DFT results

Q: What does SOGGA11-X give for HfSiGe2O8 (C2/m)?
A: The calculated band gap Eg is 6.62 eV.

Q: What does HSE06 give for MgCu2Cd (Fm-3m)?
A: The average DOS within approximately ±0.2 eV of the Fermi level is 0.233 states/eV per atom and the average Fermi velocity is 14.89 10⁵ m/s.

Q: What does r2SCAN give for Cd3Zn2S4Te (R3m)?
A: The calculated band gap Eg is 0.72 eV.

Task: estimate the LDA result for orthorhombic Cu2GeSe3 (Imm2) (remark: doubtful: it includes the strain energy of another functional's geometry).
Answer: formation enthalpy -0.22 eV per atom
As measured, it has a formation enthalpy of -174.5 kJ/mol (298 K, EMF).

Task: estimate the HISS result for MgSnS2 (R-3m) (at 2 GPa).
Answer: calculated band gap Eg 0.40 eV

Task: estimate the TASK result for SrCaMn4P4 (Cmmm).
Answer: net spin moment 1.22 Bohr magnetons per atom

Q: What does Stillinger-Weber (force field) give for HgZn4Te5 (P3m1)?
A: The arithmetic mean of the Voigt and Reuss shear moduli is 18.73 GPa, the E_VRH is 49.92 GPa, the c11 is 78.41 GPa, the c12 is 38.25 GPa, the c13 is 34.44 GPa and the c33 is 76.09 GPa.

Task: estimate the optB88-vdW result for RuAlCl6 (R-3m) (remark: not the ground state).
Answer: net spin moment 0.00 Bohr magnetons per atom

Task: estimate the PBE0 result for CdAgPO4 (I-4).
Answer: calculated smallest direct gap 4.330 eV

Q: What does r2SCAN give for 4H-ZnS (+1% uniaxial strain along [11-20])?
A: The average transverse strain is -0.292 %.

Q: What does r2SCAN give for BaSrCuO2Se (I4/mmm) (+0.5% biaxial strain in the (001) plane)?
A: The minimum optical phonon frequency ω_min at the Γ point (imaginary modes negative) is 85.19 cm⁻¹.

Q: What does PBEsol give for VMoIrRh (Pmmm)?
A: The average DOS within approximately ±0.2 eV of the Fermi level is 0.858 states/eV per atom, the average Fermi velocity is 5.042 10⁵ m/s, the arithmetic mean of the Voigt and Reuss shear moduli is 148.6 GPa, the E_VRH is 382.3 GPa, the ħω_p (directional average) is 7.232 eV and the direction-averaged resistivity scaling figure of merit (ρ0λ) is 5.888 10⁻¹⁶ Ω m².

Task: estimate the PBEsol result for BaSr5SSe3Te2 (Cm).
Answer: B0 41 GPa

Task: estimate the r2SCAN result for CaZr2Co2 (I4/mmm).
Answer: formation enthalpy 0.03 eV per atom

Task: estimate the rVV10 result for Sc6AlN7 (Immm) (remark: doubtful: it includes the strain energy of another functional's geometry).
Answer: formation enthalpy -1.88 eV per atom

Task: estimate the rVV10 result for ZrTiTe4 (C2/m) (+2.4% uniaxial strain along [100], other dimensions held).
Answer: minimum optical phonon frequency ω_min at the Γ point (imaginary modes negative) 38.38 cm⁻¹

Task: estimate the r2SCAN+rVV10 result for SnMoS4 (R3m).
Answer: volume per atom 20.3 A^3/atom

Task: estimate the MACE-MPA-0 (machine-learned potential) result for Sc4RhPd3 (P4/mmm).
Answer: c44 43.61 GPa, Voigt-Reuss-Hill Poisson ratio ν_VRH 0.345, longitudinal acoustic velocity (polycrystalline average) 4.739 km/s, transverse acoustic velocity vT in polycrystalline form 2.304 km/s and elastic-constant Debye temperature TD 295.1 K

Q: What does r2SCAN give for RbCs2NbO4 (I-42m)?
A: The B0 is 29 GPa.

Task: estimate the PBEsol result for Cd2Ge2AsP3 (C2) (+1% uniaxial strain along [100]).
Answer: minimum optical phonon frequency ω_min at the Γ point (imaginary modes negative) 54.64 cm⁻¹

Q: What does PBEsol give for Li2HgSiSSe3 (Cm)?
A: The CBM effective mass is 0.18 mₑ.

Q: What does PET-MAD-S 1.6 (machine-learned potential) give for SrN6 (Fddd) (at 5 GPa) (remark: without LO-TO splitting)?
A: The highest Γ-point phonon frequency is 2208 cm⁻¹.

Q: What does PBEsol give for Sc2Ru2Al (Immm)?
A: The density is 6.159 g/cc, the average nearest-neighbor distance is 2.590 angstrom, the a is 4.038 angstrom, the b-axis lattice constant is 5.537 angstrom, the lattice parameter c is 7.695 angstrom and the average distance from the Ru site to its 10 nearest neighbors is 2.747 angstrom.

Task: estimate the PET-OMAD-S (machine-learned potential) result for ScVO4 (Cmcm).
Answer: arithmetic mean of the Voigt and Reuss shear moduli 46.37 GPa, E_VRH 117.4 GPa, Voigt-Reuss-Hill Poisson ratio ν_VRH 0.267, longitudinal acoustic velocity (polycrystalline average) 6.524 km/s, transverse acoustic velocity vT in polycrystalline form 3.681 km/s and elastic-constant Debye temperature TD 519.4 K

Q: What does r2SCAN give for AuGeBi (P3m1)?
A: The minimum optical phonon frequency ω_min at the Γ point (imaginary modes negative) is 68.67 cm⁻¹.

Task: estimate the HSE06 result for HfV2C (Cmmm) (remark: doubtful: it includes the strain energy of another functional's geometry).
Answer: formation enthalpy -0.45 eV per atom

Q: What does SCAN+rVV10 give for AgPS (Pnma) (remark: doubtful: it includes the strain energy of another functional's geometry)?
A: The formation enthalpy is -0.18 eV per atom.

Q: What does rVV10 give for Hf2SnS2Se4 (P3m1) (+2% uniaxial strain along [11-20], other dimensions held)?
A: The calculated band gap Eg is 0.32 eV.

Task: estimate the r2SCAN result for Sr4SbAs (Cmcm).
Answer: volume per atom 35.4 A^3/atom

Task: estimate the r2SCAN+D3(BJ)-ATM result for Ca2ThTe2S2 (Cmmm).
Answer: mh* (harmonic average over directions) 0.395 mₑ, maximum zone-centre vibrational frequency of the computational cell 256.0 cm⁻¹ and ΔE_mix vs. Cmmm Ca2ThTe4 and Cmmm Ca2ThS4 42.37 meV per atom

Q: What does PET-MAD-S 1.6+D3(BJ) (machine-learned potential) give for PbCl4 (C2/c) (at 3 GPa)?
A: The minimum optical phonon frequency ω_min at the Γ point (imaginary modes negative) is 36.80 cm⁻¹.

Q: What does WC give for CdO (F-43m)?
A: The volume per atom is 16.1 A^3/atom.
Experiment gives CdO (Fm-3m) a volume of 12.95 Å³/atom (diffraction).